WC run on ordered Si0.5Ge0.5C7 (space group Imm2), +1.5% biaxial strain in the (100) plane finished: computed lowest direct bandgap = 1.166 eV
hybrid DFT (HSE06) run on t-Se finished: computed lowest direct bandgap = 1.151 eV; vs experimental value: smallest direct gap = 1.95 eV (at an unstated temperature)
rSCAN run on anatase (TiO2), at 3 GPa finished: computed lowest direct bandgap = 2.867 eV; vs experimental value: TiO2 (anatase, I41/amd) at ambient pressure: smallest direct gap = 3.5 eV
DFT (PBE) run on ordered Hf0.5Zr0.5GeO4 (space group I-4), at 5 GPa finished: computed lowest direct bandgap = 4.070 eV
HSE06@PBE run on ordered Mg0.25Cd0.25Zn0.5Se (space group Pm) finished: computed lowest direct bandgap = 2.075 eV
r²SCAN+rVV10 run on Sn4Ge2Se3Te3 (space group P3m1), +4.5% shear strain between [0001] and [11-20] (remark: doubtful: the gap is so narrow that the bands may be crossed or inverted) finished: computed lowest direct bandgap = 0.215 eV
DFT (r2SCAN) run on HfSTe, free-standing 2D crystal, +0.5% biaxial strain in its plane finished: computed lowest direct bandgap = 0.917 eV
DFT (r2SCAN) run on TiGe3O8 (space group C2/m) finished: computed lowest direct bandgap = 2.412 eV
hybrid DFT (HSE06) run on cubic HfO2 (space group Fm-3m) finished: computed lowest direct bandgap = 5.485 eV; vs experimental value: HfO2 (phase not stated): smallest direct gap = 5.9 eV
PBE0@PBE run on Ga3AlP3As (space group Amm2), -2.4% uniaxial strain along [100] finished: computed lowest direct bandgap = 2.644 eV
rev-vdW-DF2 run on ScGe2SbTe5 (space group P3m1), +1% uniaxial strain along [11-20] finished: computed lowest direct bandgap = 0.391 eV
HSE06@PBE run on W2SSeTe2 (space group P3m1), at 2 GPa finished: computed lowest direct bandgap = 1.573 eV